DFT (PBEsol) predicts that V3Fe(211) (space group Pm-3n) (NM calculation) has a work function φ of 4.21 eV.
phonons alone in r2SCAN, at 300 K gives Dy5Se7 (space group C2/m) a r2SCAN electron mean free path at room temperature of 7.7 nm.
r2SCAN+U gives PbCuAsO4 (space group P-1) a shear modulus of elasticity of 18 GPa and a modulus of elasticity of 44 GPa.
DFT (r2SCAN) gives Zn3SeS2 (space group Cc) a magnetic moment per atom of 0.00 μB/atom.
r2SCAN+rVV10, harmonic gives InGaTe (space group P3m1) an RMS displacement of Te along one axis at 298 K (r2SCAN+rVV10) of 0.1119 Å.
anisotropic Eliashberg theory in r2SCAN gives ZrTiC2 (space group R-3m) a r2SCAN superconducting critical temperature from the anisotropic Eliashberg equations with any spin–orbit coupling (SOC) correction applied of 0.0 K.
DFT (r2SCAN) gives Hf6RuSb2 (space group P-62m) a V/N of 21.0 Å^3/atom.
G0W0 with the Wannier-Mott model (from r2SCAN) gives Sc2GeTe4 (space group R-3m) (remark: with the binding by the Wannier-Mott model) a lowest direct excitonic transition energy from G₀W₀ and the Bethe–Salpeter equation of 1.70 eV.
hybrid DFT (HSE06) gives PbTi2O6 (space group Pbcn) a calculated direct gap E_g^dir of 3.38 eV.
DFT (r2SCAN) predicts that YZr2N3 (space group I4/mmm) has an intrinsic (phonon-limited) resistivity along the easy transport direction at room temperature of 21.14 μΩ cm.
DFT (r2SCAN) predicts that Hf3Sn(20-21) (space group P6_3/mmc) has a surface energy σ of 1.66 J/m2.
r2SCAN with the gap of G0W0@r2SCAN, with independent particles predicts that La2Ti2O7 (space group Cmc2_1) (gap: G0W0, wavelength: 633, pitch: 285, height: 316) has an optical constant n of the film at a wavelength of 633 nm of 2.19 and an extinction coefficient κ of the film at a wavelength of 633 nm of 0.00.
hybrid DFT (HSE06) gives RbLuO2 (space group R-3m) a V/N of 16.4 Å^3/atom. In experiments on RbLuO2 (R-3m), the volume is 15.98 Å³/atom (diffraction).
phonons alone in PBEsol, with the spins held in order, at 300 K predicts that FeCo2B (space group Pnma) has a phonon-limited electron MFP at room temperature of 7.5 nm and an electron-phonon resistivity ρ_e-ph at room temperature of 29.67 μΩ cm.
DFT (r2SCAN) predicts that the (111) surface of Li2O (space group Fm-3m) has a surface energy σ of 0.66 J/m2.
r2SCAN, intrinsic part, bands filled at 300 K predicts that ZrSe5 (space group Cmcm) has a collinear spin Hall conductivity from r2SCAN with spins parallel to the spin current of 284 ħ/e S/cm and a spin Hall conductivity σ_SH from the r2SCAN meta-GGA of 191 ħ/e S/cm.
r2SCANh gives Ba4SrO5 (space group I4/m) a static ε_r of 45.1.
hybrid DFT (HSE06) gives GaAlN2 (space group P3m1) (temperature: 300) a lattice thermal conductivity along the most conductive direction at room temperature from the Boltzmann transport equation with HSE06 of 215.16 W m⁻¹ K⁻¹, a mean lattice contribution to the thermal conductivity at room temperature with all elements monoisotopic (Boltzmann equation, HSE06) of 203.19 W m⁻¹ K⁻¹, a fractional four-phonon scattering rate Γ_4/Γ_tot of heat-carrying phonons at room temperature from the HSE06 Boltzmann transport equation (BTE) of 3.0 %, a phonon mean free path at which the normalized cumulative κ_L reaches 0.5 (BTE with HSE06, T = 300 K) of 536.5 nm, an a-axis lattice thermal conductivity at room temperature (BTE, HSE06) of 215.16 W m⁻¹ K⁻¹ and a lattice thermal conductivity along the b axis at room temperature from the Boltzmann transport equation with HSE06 of 215.16 W m⁻¹ K⁻¹.
MPB, on r2SCAN with the gap of HSE06 predicts that Ag2ZnSiTe4 (space group I-4) has a min. wavelength for anomalous dispersion (negative β_2) in a waveguide of 969 nm.
r2SCAN+U gives delafossite CuInO2 a B_0 of 139 GPa.
DFT (r2SCAN) predicts that Hf2CoIn (space group P4/mmm) (remark: the magnetic order is undecided) has a maximum local magnetic moment of 1.49 Bohr magnetons, a magnetisation μ_0M of 0.21 T, a magnitude of the spin polarization at the Fermi level of 7 % and a ferromagnetic stabilization energy relative to the lowest competing magnetic order of 2 meV per magnetic atom.
r2SCAN+rVV10 gives Hg4Te3Se (space group P-4m2) a visible light transmittance of a film 10 nm thick of 39 %, a plasmonic quality factor −ε_1/ε_2 at 633 nm of 0.00, an optical reflectance for 633 nm light of 39 %, a reflectance difference between polarizations at 633 nm of 2 points and a redness minus yellowness (a* − b*) of -3.5.
DFT (r2SCAN) predicts that CaTaN2 (space group R-3m) has a r2SCAN resistivity of a square wire of width 8 nm at room temperature of 63.7 μΩ cm.
r2SCAN+rVV10 gives Ti4CN3 (space group R-3m) a hyperbolic bandwidth of 0.00 eV, a CIELAB chroma of 14, a CIE L* of 61, a CIE a* of 14, a b* color value (+ yellow, − blue) of 4 and a lowest plasma energy E_p over electric-field directions of 5.61 eV.
r2SCAN+rVV10 predicts that Cs2AgSbBr6 double perovskite has a formation enthalpy of -1.24 eV per atom.
DFT (r2SCAN) predicts that YIr2Ga2(112) (space group P4/nmm) has a work function φ of 4.36 eV.
r2SCAN+rVV10 gives Cu3In3O8 (space group P21/c) a mass per unit volume of 6.57 g/cm^3, an energy relative to competing phases of 35 meV per atom and a cohesive energy of the solid of 4.42 eV per atom.
DFT (r2SCAN) predicts that Bi3InTa4O16 (space group P1) has a shear modulus of elasticity of 63 GPa and a modulus of elasticity of 161 GPa.
DFT (r2SCAN) predicts that CaBi2 (space group Cmcm) has a B_0 of 40 GPa.
Boltzmann equation in r2SCAN gives Cd3BeS4 (space group I-42m) a fractional contribution of intermode tunnelling to κ_ph at room temperature from the phonon Boltzmann equation in r2SCAN of 1.42 %, a κ_L,max/κ_L,min at room temperature (r2SCAN, BTE) of 1.12, a lowest principal lattice thermal conductivity at room temperature from the phonon Boltzmann equation with r2SCAN force constants of 5.92 W m⁻¹ K⁻¹, an average phonon broadening relative to mode frequency at room temperature from the BTE with the r2SCAN functional of 1.29 %, a Tr(κ_L)/3 at room temperature from DFT (r2SCAN) and the Boltzmann transport equation of 6.41 W m⁻¹ K⁻¹ and a r2SCAN orientationally averaged lattice thermal conductivity κ_lat for 20 nm grains at room temperature of 1.51 W m⁻¹ K⁻¹.
r2SCAN, quasi-harmonic to first order predicts that SrRh5As2 (space group Immm) has a r²SCAN orientation-averaged coefficient of linear thermal expansion at room temperature of 11.7 10⁻⁶/K, an average linear thermal expansion coefficient from 300 to 1000 K calculated with r2SCAN of 12.1 10⁻⁶/K, a mode-averaged Grüneisen parameter at room temperature calculated with the r²SCAN functional of 2.22 and a (∂P/∂T)_V at room temperature (r2SCAN) of 5.24 MPa/K.
r2SCAN, for the best-conducting or the mean polarisation gives SmZrSn (space group P4/nmm) (remark: above a zero of ε1 at 0.46 eV that is too damped to count) a lowest plasmon energy (best-conducting or mean polarization) of 14.19 eV.